Relaxed structures from a DFT study of Pb on Mg's site in MgAl2O4 (Fd-3m)

They can include metastable forms and reference structures, such as a clean host or a free molecule. Learned potentials proposed many of the starting structures, and made any amorphous part.

A periodic cell (Al24Mg11O48Pb, charge +2), relaxed in r2SCAN with forces of up to 0.43 eV/Å left:
84
Lattice="-8.0847 -4.0424 4.0424 -4.0424 4.0424 8.0847 -4.0424 8.0847 -4.0424" pbc="T T T"
Al -4.052 5.987 -2.01
O -5.952 6.172 -1.913
O -9.957 3.892 -0.149
O -4.146 6.175 -0.116
O -5.953 7.971 -0.113
Al -2.097 2.029 -0.015
Al -8.009 4.03 -0.014
Al -6.054 6.063 -0.005
O -3.947 1.904 0.112
O -6.154 4.156 0.108
O -7.988 5.947 0.113
Mg -7.065 1.009 1.006
Pb -11.116 5.058 1.006
Mg -7.074 9.096 1.005
O -3.943 0.115 1.902
O -10.223 1.922 1.9
O -2.112 1.899 1.898
O -7.987 4.163 1.898
O -6.152 5.951 1.901
Al -2.092 -0.012 2.029
Al -4.053 2.026 2.022
Al -6.048 4.035 2.023
Al -8.005 6.073 2.031
O -8.197 -0.11 2.126
O -5.96 2.132 2.132
O -4.145 3.923 2.123
O -8.192 7.975 2.132
O -12.272 3.892 2.166
O -9.951 6.211 2.171
Mg -5.045 -0.997 3.014
Mg -9.081 3.026 3.041
Mg -5.044 7.066 3.029
O -8.236 -1.874 3.887
O -9.996 -0.11 3.925
O -4.151 2.127 3.93
O -5.948 3.938 3.927
O -8.195 6.169 3.928
O -9.991 7.975 3.931
Al -8.095 0.073 4.027
Al -6.057 2.033 4.032
Al -4.046 4.036 4.026
Al -8.083 8.075 4.039
Al -12.137 4.029 4.114
O -10.225 4.163 4.137
O -12.009 5.946 4.135
Al -10.092 6.074 4.117
O -6.181 0.092 4.159
O -7.967 1.923 4.155
O -6.173 8.173 4.151
O -7.965 10.006 4.158
Mg -11.118 9.096 5.048
Mg -11.116 1.008 5.057
Mg -7.072 5.043 5.05
O -7.963 0.092 5.941
O -6.179 1.923 5.944
O -7.971 8.173 5.948
O -12.015 4.156 5.968
O -3.921 4.158 5.966
O -10.221 5.951 5.97
Al -6.051 0.074 6.072
Al -8.09 2.033 6.065
Al -10.099 4.035 6.075
Al -12.127 6.063 6.069
Al -6.061 8.074 6.062
O -9.991 2.131 6.163
O -8.196 3.938 6.174
O -14.034 6.172 6.171
O -5.951 6.168 6.171
O -12.236 7.971 6.17
Mg -9.109 -0.998 7.077
Mg -5.064 3.024 7.058
Mg -9.093 7.066 7.078
O -8.192 2.128 7.972
O -10 3.923 7.977
O -12.238 6.175 7.976
Al -10.1 2.025 8.07
Al -8.097 4.036 8.075
Al -14.133 5.988 8.071
O -10.22 0.115 8.18
O -12.011 1.904 8.176
O -6.157 4.158 8.202
Al -10.095 -0.012 10.03
O -10.225 1.899 10.011
Al -12.137 2.03 10.026

A periodic cell (Al24Mg11O48Pb), relaxed in r2SCAN:
84
Lattice="-8.0847 -4.0424 4.0424 -4.0424 4.0424 8.0847 -4.0424 8.0847 -4.0424" pbc="T T T"
Al -4.082 6.012 -1.995
O -6.016 6.126 -1.881
O -9.854 3.79 -0.269
O -4.191 6.124 -0.061
O -6.016 7.938 -0.064
Al -2.085 2.051 -0.034
Al -8.034 4.001 -0.034
Al -6.087 6.044 0.014
O -3.96 1.906 0.108
O -6.168 4.13 0.12
O -7.997 5.926 0.125
Mg -7.046 1.006 0.993
Pb -11.128 5.037 1.001
Mg -7.094 9.103 0.999
O -3.967 0.103 1.911
O -10.238 1.929 1.891
O -2.145 1.9 1.903
O -7.982 4.144 1.905
O -6.174 5.933 1.927
Al -4.055 2.018 2.023
Al -6.073 4.028 2.027
O -8.221 -0.059 2.076
Al -2.092 -0.036 2.055
O -5.96 2.123 2.135
O -4.163 3.918 2.135
Al -8.042 6.082 2.051
O -8.16 8.017 2.151
O -12.397 3.789 2.274
O -9.867 6.306 2.261
Mg -5.068 -1.03 3.043
Mg -9.11 3.027 3.018
Mg -5.066 7.075 3.028
O -8.341 -1.767 3.786
O -10.051 -0.059 3.907
O -4.162 2.129 3.928
O -5.956 3.924 3.932
Al -8.12 0.058 4.007
Al -6.066 2.02 4.038
Al -4.05 4.034 4.034
O -8.157 6.19 3.971
O -9.977 8.017 3.968
Al -8.083 8.097 4.045
O -7.978 1.93 4.149
Al -12.162 4 4.094
O -10.223 4.144 4.147
O -12.003 5.926 4.131
Al -10.077 6.082 4.086
O -6.179 8.194 4.142
O -6.186 0.111 4.156
O -7.97 10.013 4.157
Mg -7.08 5.029 5.047
Mg -11.129 9.103 5.035
Mg -11.135 1.006 5.082
O -7.972 0.111 5.942
O -3.927 4.158 5.942
O -7.986 8.194 5.949
O -6.176 1.929 5.952
O -12.008 4.13 5.96
O -10.201 5.933 5.955
Al -12.114 6.044 6.041
Al -6.079 8.103 6.048
Al -6.038 0.051 6.09
Al -8.089 2.02 6.062
Al -10.101 4.028 6.055
O -14.009 6.127 6.112
O -6.004 6.196 6.124
O -12.192 7.939 6.112
O -9.993 2.123 6.168
O -8.195 3.923 6.172
Mg -9.085 -1.03 7.06
Mg -5.05 3.045 7.078
Mg -9.1 7.075 7.062
O -12.189 6.124 7.937
O -8.2 2.129 7.966
O -9.992 3.918 7.964
Al -14.123 6.012 8.046
Al -10.105 2.018 8.073
Al -8.094 4.034 8.077
O -10.217 0.103 8.161
O -12.02 1.906 8.167
O -6.186 4.158 8.201
Al -10.074 -0.035 10.035
O -10.225 1.901 9.983
Al -12.161 2.051 10.043

A periodic cell (Al24Mg11O48Pb, charge +1, atomic moments summing to 0.9 μB), relaxed in r2SCAN with forces of up to 0.19 eV/Å left:
84
Lattice="-8.0847 -4.0424 4.0424 -4.0424 4.0424 8.0847 -4.0424 8.0847 -4.0424" pbc="T T T"
Al -4.058 6.002 -2.002
O -5.975 6.151 -1.896
O -9.891 3.836 -0.217
O -4.16 6.151 -0.089
O -5.975 7.957 -0.089
Al -2.085 2.04 -0.024
Al -8.013 4.018 -0.022
Al -6.062 6.056 0.006
O -3.948 1.906 0.109
O -6.153 4.145 0.115
O -7.983 5.939 0.119
Mg -7.048 1.009 0.999
Pb -11.11 5.052 1.007
Mg -7.075 9.101 1.002
O -3.949 0.11 1.907
O -10.221 1.928 1.897
O -2.121 1.901 1.9
O -7.976 4.156 1.903
O -6.153 5.944 1.914
Al -2.086 -0.021 2.039
Al -4.045 2.023 2.022
Al -6.053 4.032 2.026
Al -8.014 6.079 2.041
O -8.201 -0.085 2.102
O -5.952 2.128 2.133
O -4.147 3.921 2.13
O -8.168 7.998 2.143
O -12.335 3.835 2.227
O -9.889 6.271 2.228
Mg -5.049 -1.013 3.028
Mg -9.087 3.029 3.031
Mg -5.046 7.073 3.029
O -8.29 -1.812 3.827
O -10.014 -0.084 3.916
O -4.149 2.129 3.928
O -5.944 3.931 3.93
Al -8.099 0.067 4.018
Al -6.054 2.026 4.035
Al -4.041 4.036 4.031
O -8.167 6.184 3.951
O -9.975 7.997 3.95
Al -8.075 8.09 4.043
Al -12.14 4.018 4.105
O -10.215 4.156 4.143
O -11.998 5.939 4.134
Al -10.077 6.079 4.105
O -6.168 8.185 4.147
O -6.175 0.103 4.157
O -7.965 1.929 4.153
O -7.959 10.011 4.159
Mg -7.068 5.037 5.049
Mg -11.116 9.101 5.043
Mg -11.118 1.008 5.069
O -7.96 0.102 5.943
O -6.17 1.93 5.948
O -7.97 8.185 5.95
O -12.003 4.146 5.965
O -3.917 4.158 5.954
O -10.203 5.944 5.965
Al -6.037 0.066 6.08
Al -8.083 2.026 6.064
Al -10.092 4.032 6.065
Al -12.112 6.056 6.055
O -14.014 6.151 6.143
O -5.97 6.185 6.148
O -12.207 7.957 6.143
O -9.985 2.128 6.165
O -8.188 3.932 6.173
Mg -9.089 -1.013 7.068
Mg -5.049 3.034 7.068
Mg -9.089 7.073 7.072
O -8.188 2.129 7.969
O -9.988 3.921 7.971
O -12.207 6.151 7.958
Al -10.095 2.022 8.072
Al -8.086 4.036 8.077
Al -14.12 6.002 8.06
O -10.211 0.109 8.168
O -12.008 1.907 8.169
O -6.164 4.158 8.2
Al -10.078 -0.021 10.032
O -10.217 1.902 9.997
Al -12.141 2.041 10.032
Al -14.147 4.05 10.098

A periodic cell (Al52Mg25O104Pb, charge +2), relaxed in r2SCAN:
182
Lattice="12.1271 4.0424 0 4.0424 0 12.1271 0 -12.1271 4.0424" pbc="T T T"
Mg 9.09 1.003 1.006
O 1.902 -2.115 1.901
O 9.998 -2.135 1.913
O 4.137 0.119 1.901
O 12.24 0.088 1.907
Al 2.031 -4.059 2.027
Al 8.085 -2.023 2.023
Al 6.084 -0.01 2.03
Al 12.114 1.937 2.035
O 3.929 -4.151 2.131
O 6.17 -1.909 2.129
O 7.982 -0.112 2.134
O 10.217 2.132 2.131
Mg 7.059 -5.045 3.025
Mg 11.102 -1.011 3.032
Mg 3.052 -1.03 3.051
O 6.165 -8.2 3.932
O 3.928 -5.954 3.933
O 11.97 -5.906 3.885
O 10.217 -4.152 3.933
O 2.131 -4.144 3.928
O 7.974 -1.91 3.932
O 6.171 -0.108 3.929
O 12.018 2.131 3.932
Al 8.067 -8.089 4.033
Al 2.03 -6.046 4.037
Al 10.021 -6.049 4.029
Al 4.049 -4.042 4.047
Al 12.114 -3.958 4.03
Al 6.067 -2.025 4.046
Al 8.086 -0.002 4.044
O 1.901 0.119 4.136
Al 10.097 2.012 4.053
O 4.136 -10.227 4.162
O 1.902 -7.991 4.163
O 10.013 -7.964 4.162
O 8.171 -6.175 4.155
O 5.954 -3.933 4.155
O 4.159 -2.136 4.157
O 12.241 -2.109 4.156
O 9.999 0.114 4.153
O 8.199 1.913 4.151
Pb 1.01 -11.117 5.052
Mg 5.058 -7.064 5.05
Mg 9.086 -3.025 5.056
Mg 5.061 1.007 5.058
Mg 13.141 1.006 5.063
O 8.173 -7.971 5.95
O 10.012 -6.182 5.944
O 12.246 -3.948 5.945
O 8.198 0.114 5.95
O 5.976 -10.22 5.95
O 1.909 -6.15 5.952
O 4.152 -3.932 5.955
O 5.956 -2.131 5.954
O 9.998 1.915 5.954
Al 4.126 -10.093 6.077
Al 10.022 -8.097 6.077
Al 2.034 -8 6.078
Al 8.065 -6.053 6.073
Al 6.062 -4.04 6.065
Al 4.047 -2.027 6.064
Al 12.117 -2.001 6.075
Al 2.026 -0.009 6.081
Al 10.105 0.002 6.067
Al 8.087 2.023 6.063
O 2.178 -9.949 6.221
O 3.932 -8.195 6.173
O 11.97 -8.242 6.221
O 6.169 -5.951 6.176
O 7.979 -4.154 6.174
O 2.131 -1.906 6.173
O 10.217 -1.914 6.171
O 3.927 -0.11 6.167
O 12.015 -0.105 6.176
Mg 7.074 -9.095 7.089
Mg 3.038 -5.038 7.082
Mg 11.094 -5.03 7.097
Mg 7.084 -1.015 7.058
O 3.932 -9.996 7.974
O 2.13 -8.196 7.975
O 10.215 -8.194 7.974
O 7.978 -5.955 7.973
O 6.175 -4.153 7.975
O 3.933 -1.907 7.976
O 12.017 -1.915 7.973
O 10.215 -0.111 7.974
Al 4.052 -8.074 8.094
Al 6.062 -6.06 8.086
Al 8.079 -4.039 8.088
Al 10.103 -2.016 8.087
Al 4.037 -0.009 8.068
Al 12.126 0.002 8.087
Al 14.144 2.015 8.085
Al 2.034 -10.092 8.168
Al 12.113 -8.099 8.17
O 5.951 -7.974 8.192
O 4.149 -6.174 8.193
O 12.245 -6.183 8.18
O 9.987 -3.923 8.204
O 8.19 -2.126 8.197
O 5.953 0.113 8.171
O 14.037 0.11 8.194
O 12.236 1.912 8.195
Mg 9.088 -7.071 9.105
Mg 5.051 -3.038 9.087
Mg 13.135 -3.022 9.102
Mg 9.104 1.013 9.088
O 4.15 -7.977 9.992
O 12.238 -7.973 10.019
O 5.95 -6.177 9.993
O 14.035 -6.177 10.017
O 8.189 -3.93 10
O 9.994 -2.127 10.001
Al 6.079 -0.014 10.021
O 4.163 0.119 10.012
O 12.237 0.109 9.996
O 14.034 1.905 9.992
Al 6.065 -8.083 10.104
Al 4.04 -6.064 10.104
Al 12.116 -6.054 10.126
Al 10.103 -4.039 10.111
Al 8.094 -2.03 10.097
Al 14.146 -0.003 10.103
Al 12.127 2.017 10.1
O 6.176 -9.993 10.209
O 7.974 -8.195 10.217
O 10.218 -5.953 10.212
O 12.02 -4.154 10.212
O 3.934 -4.149 10.217
O 6.173 -1.91 10.216
O 14.258 -1.91 10.217
O 7.975 -0.109 10.217
O 10.215 2.131 10.219
Mg 3.031 -9.081 11.116
Mg 11.109 -9.102 11.131
Mg 7.079 -5.069 11.107
Mg 11.133 -1.02 11.112
Mg 15.14 3.012 11.097
O 7.973 -9.997 12.02
O 6.171 -8.198 12.019
O 14.263 -8.195 12.025
O 3.93 -5.96 12.015
O 12.015 -5.951 12.021
O 10.216 -4.152 12.015
O 7.974 -1.911 12.018
O 6.221 -0.157 11.97
O 14.262 -0.108 12.019
O 12.025 2.137 12.016
Al 6.074 -10.097 12.107
Al 8.088 -8.081 12.123
Al 10.103 -6.062 12.129
Al 4.034 -4.063 12.116
Al 12.124 -4.041 12.128
Al 6.078 -2.106 12.112
Al 14.147 -2.023 12.126
Al 8.17 -0.015 12.113
Al 10.123 2.026 12.117
O 4.156 -10.219 12.216
O 9.997 -7.973 12.237
O 8.195 -6.173 12.236
O 5.952 -3.956 12.239
O 14.039 -3.935 12.24
O 4.162 -2.117 12.247
O 12.241 -2.134 12.241
O 10.021 0.112 12.239
Mg 5.057 -7.069 13.13
Mg 13.128 -7.077 13.133
Mg 9.102 -3.04 13.14
O 8.199 -7.97 14.032
O 9.996 -6.172 14.039
O 12.237 -3.934 14.042
O 5.944 -10.226 14.054
Al 4.029 -10.093 14.065
Al 10.105 -8.081 14.142
Al 8.091 -6.063 14.144
Al 14.137 -4.033 14.139
O 3.933 -8.195 14.259
O 12.018 -8.194 14.263
O 6.174 -5.96 14.264
O 14.259 -5.954 14.259
Mg 7.094 -9.076 15.139

A periodic cell (Al52Mg25O104Pb), relaxed in r2SCAN with forces of up to 0.11 eV/Å left:
182
Lattice="12.1271 4.0424 0 4.0424 0 12.1271 0 -12.1271 4.0424" pbc="T T T"
Mg 9.063 0.993 1.004
O 1.905 -2.13 1.907
O 9.972 -2.105 1.895
O 4.151 0.12 1.905
O 12.236 0.092 1.913
Al 2.028 -4.039 2.026
Al 8.067 -2.011 2.013
Al 6.057 -0.002 2.029
O 3.937 -4.152 2.133
O 6.159 -1.908 2.134
O 7.955 -0.111 2.139
Al 12.091 1.962 2.058
O 10.156 2.074 2.16
Mg 7.074 -5.04 3.02
Mg 3.033 -1.01 3.031
Mg 11.093 -1.007 3.032
O 11.871 -5.804 3.785
O 6.173 -8.194 3.926
O 3.937 -5.951 3.93
O 2.137 -4.151 3.932
O 10.159 -4.094 3.901
O 7.955 -1.908 3.93
O 6.158 -0.114 3.938
Al 8.081 -8.089 4.033
Al 2.029 -6.059 4.036
Al 10.044 -6.028 4.006
Al 4.044 -4.042 4.043
Al 12.094 -3.977 4.006
Al 6.054 -2.022 4.044
O 11.985 2.073 3.99
O 8.173 -6.174 4.148
O 5.952 -3.934 4.149
O 12.239 -2.107 4.149
Al 8.067 -0.006 4.055
Al 10.077 1.997 4.068
O 4.151 -10.219 4.159
O 1.909 -7.968 4.157
O 9.99 -7.969 4.154
O 4.147 -2.132 4.154
O 1.91 0.114 4.156
O 9.972 0.09 4.17
O 8.169 1.896 4.177
Mg 5.077 -7.053 5.043
Pb 1.007 -11.117 5.052
Mg 9.074 -3.007 5.058
Mg 5.073 1.007 5.085
Mg 13.147 0.988 5.072
O 8.171 -7.977 5.95
O 9.993 -6.181 5.943
O 12.247 -3.928 5.944
O 5.972 -10.212 5.954
O 1.916 -6.151 5.951
O 4.153 -3.936 5.955
O 5.952 -2.135 5.955
O 8.181 0.098 5.969
O 9.978 1.893 5.978
Al 4.103 -10.069 6.1
Al 10.042 -8.121 6.096
Al 2.058 -8.021 6.098
Al 8.083 -6.06 6.063
Al 6.067 -4.044 6.061
Al 4.043 -2.026 6.064
Al 12.127 -2.018 6.067
Al 2.028 -0.007 6.064
Al 10.098 -0.01 6.072
Al 8.076 2.015 6.081
O 3.99 -8.136 6.205
O 6.181 -5.947 6.175
O 7.979 -4.154 6.166
O 2.134 -1.914 6.174
O 10.222 -1.917 6.172
O 3.933 -0.117 6.174
O 12.016 -0.117 6.179
O 2.277 -9.848 6.318
O 11.869 -8.339 6.319
Mg 7.073 -9.094 7.097
Mg 3.042 -5.052 7.085
Mg 11.127 -5.062 7.064
Mg 7.076 -1.029 7.082
O 3.993 -9.964 8.034
O 10.158 -8.225 8.03
O 2.163 -8.138 8.032
O 7.982 -5.953 7.968
O 6.186 -4.153 7.965
O 3.93 -1.913 7.973
O 12.025 -1.913 7.972
O 10.225 -0.12 7.972
Al 2.06 -10.072 8.146
Al 4.069 -8.057 8.112
Al 12.094 -8.122 8.145
Al 6.076 -6.053 8.092
Al 8.1 -4.048 8.072
Al 10.118 -2.034 8.076
Al 4.037 -0.004 8.082
Al 12.13 -0.002 8.082
Al 14.146 2.021 8.084
O 5.976 -7.955 8.218
O 12.249 -6.185 8.193
O 4.172 -6.147 8.213
O 10.011 -3.946 8.179
O 8.214 -2.149 8.174
O 5.951 0.112 8.176
O 14.041 0.114 8.192
O 12.235 1.912 8.19
Mg 9.073 -7.067 9.116
Mg 5.049 -3.051 9.072
Mg 13.132 -3.009 9.117
Mg 9.117 1.017 9.074
O 12.239 -7.978 10.016
O 4.168 -7.948 10.02
O 5.968 -6.155 10.01
O 14.042 -6.174 10.017
O 8.214 -3.951 9.976
O 10.016 -2.149 9.976
Al 6.096 -0.032 10.045
O 4.154 0.117 9.991
O 12.235 0.114 9.991
O 14.036 1.92 9.993
Al 6.071 -8.07 10.123
Al 12.124 -6.062 10.104
Al 4.05 -6.044 10.114
Al 10.114 -4.053 10.09
Al 8.109 -2.043 10.081
Al 14.147 0.013 10.104
Al 12.126 2.023 10.099
O 6.176 -9.985 10.235
O 7.973 -8.194 10.236
O 10.219 -5.96 10.212
O 12.019 -4.157 10.208
O 3.93 -4.135 10.218
O 6.202 -1.964 10.16
O 14.26 -1.889 10.216
O 8.029 -0.137 10.161
O 10.217 2.134 10.211
Mg 3.031 -9.069 11.118
Mg 11.105 -9.104 11.116
Mg 7.094 -5.042 11.115
Mg 11.108 -1.011 11.097
Mg 15.159 3.033 11.117
O 6.317 -0.25 11.871
O 7.973 -9.99 12.031
O 6.178 -8.187 12.032
O 14.258 -8.199 12.015
O 12.012 -5.951 12.006
O 3.924 -5.93 12.015
O 10.218 -4.16 12.004
O 8.031 -1.966 11.987
O 14.252 -0.093 12.013
O 12.012 2.133 12.008
Al 6.066 -10.096 12.133
Al 8.087 -8.081 12.137
Al 10.109 -6.064 12.123
Al 4.034 -4.032 12.124
Al 12.119 -4.033 12.114
Al 6.098 -2.077 12.094
Al 14.136 -2.001 12.119
Al 8.143 -0.032 12.092
O 4.15 -10.213 12.217
O 9.999 -7.975 12.238
O 8.2 -6.169 12.239
O 5.955 -3.947 12.24
O 14.021 -3.906 12.216
O 4.159 -2.126 12.247
O 12.221 -2.116 12.223
O 10.013 0.114 12.236
Mg 13.118 -7.082 13.113
Mg 5.059 -7.04 13.118
Mg 9.116 -3.053 13.141
O 5.945 -10.22 14.039
O 8.196 -7.971 14.044
O 10 -6.17 14.037
O 12.213 -3.912 14.017
Al 4.006 -10.069 14.086
Al 10.106 -8.082 14.146
Al 8.091 -6.061 14.148
Al 14.123 -4.013 14.123
O 3.903 -8.134 14.201
O 14.201 -5.921 14.201
O 12.016 -8.195 14.253
O 6.181 -5.947 14.258
Mg 7.073 -9.093 15.159
Al 10.104 -10.099 16.162

A periodic cell (Al52Mg25O104Pb, charge +1, atomic moments summing to 0.9 μB), relaxed in r2SCAN with forces of up to 0.13 eV/Å left:
182
Lattice="12.1271 4.0424 0 4.0424 0 12.1271 0 -12.1271 4.0424" pbc="T T T"
Mg 9.078 0.999 1.006
O 1.904 -2.124 1.904
O 9.985 -2.12 1.905
O 4.145 0.12 1.903
O 12.238 0.091 1.911
Al 2.029 -4.048 2.027
Al 8.076 -2.017 2.017
Al 6.067 -0.005 2.029
Al 12.104 1.954 2.045
O 3.934 -4.15 2.132
O 6.165 -1.909 2.132
O 7.967 -0.111 2.137
O 10.186 2.103 2.146
Mg 7.067 -5.043 3.023
Mg 3.04 -1.018 3.04
Mg 11.098 -1.009 3.032
O 11.919 -5.854 3.834
O 6.169 -8.195 3.93
O 3.933 -5.953 3.932
O 2.133 -4.148 3.931
O 10.187 -4.123 3.917
O 7.965 -1.908 3.93
O 6.166 -0.11 3.934
Al 8.075 -8.089 4.033
Al 2.029 -6.053 4.036
Al 10.037 -6.039 4.018
Al 4.045 -4.042 4.045
Al 12.105 -3.972 4.018
Al 6.06 -2.022 4.044
Al 8.076 -0.003 4.05
O 12.001 2.103 3.961
O 1.905 0.117 4.148
Al 10.088 2.005 4.06
O 4.146 -10.222 4.159
O 1.905 -7.977 4.159
O 10 -7.966 4.158
O 8.172 -6.174 4.151
O 5.952 -3.933 4.152
O 4.152 -2.134 4.156
O 12.239 -2.108 4.152
O 9.985 0.102 4.16
O 8.184 1.906 4.164
Mg 5.067 -7.059 5.048
Pb 1.009 -11.114 5.052
Mg 9.081 -3.018 5.056
Mg 5.066 1.008 5.07
Mg 13.143 0.998 5.066
O 10.001 -6.182 5.944
O 12.246 -3.937 5.944
O 5.974 -10.215 5.952
O 8.173 -7.974 5.95
O 1.913 -6.15 5.951
O 4.152 -3.932 5.955
O 5.953 -2.133 5.954
O 8.188 0.106 5.96
O 9.988 1.905 5.966
Al 4.111 -10.081 6.087
Al 10.037 -8.108 6.086
Al 2.045 -8.014 6.086
Al 8.077 -6.056 6.068
Al 6.064 -4.041 6.062
Al 4.044 -2.025 6.065
Al 12.122 -2.012 6.07
Al 2.027 -0.007 6.072
Al 10.101 -0.003 6.068
Al 8.081 2.019 6.072
O 3.961 -8.165 6.189
O 6.176 -5.948 6.176
O 7.978 -4.153 6.17
O 2.131 -1.911 6.173
O 10.218 -1.914 6.171
O 3.931 -0.112 6.171
O 12.014 -0.112 6.178
O 2.229 -9.897 6.271
O 11.919 -8.291 6.271
Mg 7.073 -9.094 7.092
Mg 3.039 -5.045 7.083
Mg 11.113 -5.048 7.078
Mg 7.079 -1.022 7.071
O 3.963 -9.98 8.004
O 2.146 -8.166 8.003
O 10.186 -8.21 8.002
O 7.98 -5.954 7.971
O 6.18 -4.153 7.97
O 3.932 -1.911 7.975
O 12.02 -1.912 7.972
O 10.22 -0.115 7.972
Al 4.059 -8.066 8.102
Al 6.069 -6.058 8.09
Al 8.091 -4.044 8.079
Al 10.11 -2.025 8.081
Al 4.036 -0.006 8.077
Al 12.128 0.001 8.085
Al 14.146 2.02 8.084
Al 2.046 -10.083 8.153
Al 12.104 -8.109 8.153
O 5.963 -7.965 8.206
O 4.16 -6.16 8.202
O 12.246 -6.183 8.188
O 10 -3.935 8.191
O 8.202 -2.137 8.185
O 5.951 0.112 8.174
O 14.039 0.113 8.193
O 12.235 1.912 8.194
Mg 9.082 -7.069 9.109
Mg 5.051 -3.044 9.081
Mg 13.134 -3.016 9.108
Mg 9.108 1.015 9.082
O 4.158 -7.962 10.006
O 12.238 -7.975 10.017
O 5.959 -6.165 10.002
O 14.038 -6.175 10.017
O 8.202 -3.941 9.988
O 10.005 -2.138 9.988
Al 6.086 -0.022 10.037
O 4.159 0.117 10
O 12.236 0.112 9.993
O 14.035 1.914 9.992
Al 6.067 -8.075 10.114
Al 4.046 -6.054 10.109
Al 12.121 -6.057 10.113
Al 10.109 -4.046 10.1
Al 8.101 -2.036 10.089
Al 14.146 0.006 10.104
Al 12.126 2.022 10.101
O 6.176 -9.988 10.223
O 7.973 -8.195 10.226
O 10.218 -5.956 10.213
O 12.019 -4.154 10.211
O 3.932 -4.143 10.218
O 6.188 -1.937 10.188
O 14.26 -1.899 10.217
O 8.002 -0.123 10.188
O 10.215 2.133 10.214
Mg 3.031 -9.076 11.117
Mg 11.108 -9.102 11.124
Mg 7.086 -5.055 11.112
Mg 11.12 -1.014 11.104
Mg 15.151 3.025 11.109
O 6.27 -0.205 11.919
O 7.973 -9.993 12.024
O 6.174 -8.192 12.024
O 14.258 -8.196 12.02
O 3.926 -5.944 12.014
O 12.013 -5.949 12.013
O 10.217 -4.156 12.01
O 8.003 -1.938 12.002
O 14.257 -0.101 12.016
O 12.018 2.134 12.013
Al 6.069 -10.097 12.123
Al 8.087 -8.081 12.131
Al 10.106 -6.063 12.126
Al 4.035 -4.045 12.121
Al 12.122 -4.036 12.121
Al 6.087 -2.087 12.104
Al 14.141 -2.011 12.123
Al 8.152 -0.022 12.104
O 4.152 -10.216 12.217
O 9.997 -7.974 12.238
O 8.197 -6.171 12.238
O 5.954 -3.951 12.239
O 14.03 -3.92 12.228
O 4.16 -2.122 12.246
O 12.23 -2.124 12.231
O 10.016 0.114 12.237
Mg 5.057 -7.055 13.124
Mg 13.124 -7.077 13.124
Mg 9.108 -3.045 13.14
O 5.945 -10.222 14.045
O 8.198 -7.97 14.039
O 9.997 -6.171 14.037
O 12.225 -3.923 14.03
Al 4.018 -10.081 14.079
Al 10.106 -8.082 14.145
Al 8.089 -6.061 14.147
Al 14.131 -4.024 14.131
O 3.918 -8.164 14.229
O 14.23 -5.937 14.229
O 12.017 -8.193 14.257
O 6.176 -5.953 14.259
Mg 7.081 -9.086 15.151
Al 10.113 -10.099 16.161

A periodic cell (Al24Mg11O48Pb, charge +2), relaxed in HSE06 with forces of up to 0.13 eV/Å left:
84
Lattice="-8.0847 -4.0424 4.0424 -4.0424 4.0424 8.0847 -4.0424 8.0847 -4.0424" pbc="T T T"
Al -4.048 5.982 -2.015
O -5.946 6.176 -1.911
O -9.961 3.895 -0.146
O -4.149 6.18 -0.121
O -5.947 7.971 -0.119
Al -2.101 2.026 -0.011
Al -8.005 4.032 -0.011
Al -6.056 6.063 -0.005
O -3.95 1.903 0.113
O -6.152 4.156 0.108
O -7.987 5.946 0.113
Mg -7.069 1.009 1.007
Pb -11.115 5.058 1.009
Mg -7.074 9.095 1.005
O -3.947 0.115 1.902
O -10.221 1.922 1.901
O -2.112 1.9 1.899
O -7.987 4.164 1.898
O -6.151 5.951 1.901
Al -2.097 -0.009 2.024
Al -4.05 2.025 2.023
Al -6.05 4.035 2.023
Al -8.004 6.072 2.027
O -8.196 -0.116 2.132
O -5.957 2.133 2.132
O -4.148 3.923 2.126
O -8.196 7.971 2.132
O -12.269 3.895 2.162
O -9.958 6.207 2.165
Mg -5.045 -0.998 3.014
Mg -9.081 3.025 3.041
Mg -5.044 7.065 3.03
O -8.232 -1.875 3.891
O -9.991 -0.116 3.926
O -4.152 2.129 3.929
O -5.948 3.936 3.926
O -8.199 6.171 3.923
O -9.991 7.97 3.926
Al -8.092 0.08 4.03
Al -6.056 2.03 4.032
Al -4.046 4.035 4.029
Al -8.084 8.077 4.038
Al -12.133 4.033 4.118
O -10.223 4.163 4.136
O -12.01 5.947 4.135
Al -10.096 6.071 4.12
O -6.182 0.091 4.158
O -7.966 1.928 4.157
O -6.175 8.168 4.152
O -7.965 10.006 4.157
Mg -11.117 9.095 5.049
Mg -11.116 1.009 5.053
Mg -7.072 5.046 5.051
O -7.965 0.092 5.941
O -6.18 1.927 5.943
O -7.97 8.169 5.948
O -12.015 4.156 5.971
O -3.921 4.158 5.967
O -10.221 5.951 5.973
Al -6.054 0.078 6.068
Al -8.09 2.03 6.066
Al -10.1 4.036 6.071
Al -12.127 6.063 6.066
Al -6.059 8.076 6.063
O -9.991 2.133 6.165
O -8.197 3.936 6.175
O -14.035 6.175 6.176
O -5.946 6.17 6.177
O -12.24 7.971 6.175
Mg -9.108 -0.997 7.078
Mg -5.064 3.022 7.058
Mg -9.093 7.066 7.079
O -8.193 2.129 7.97
O -9.997 3.924 7.974
O -12.243 6.179 7.974
Al -10.099 2.026 8.072
Al -8.093 4.035 8.077
Al -14.137 5.982 8.074
O -10.221 0.116 8.176
O -12.009 1.903 8.173
O -6.155 4.158 8.2
Al -10.097 -0.01 10.025
O -10.224 1.899 10.01
Al -12.134 2.026 10.022
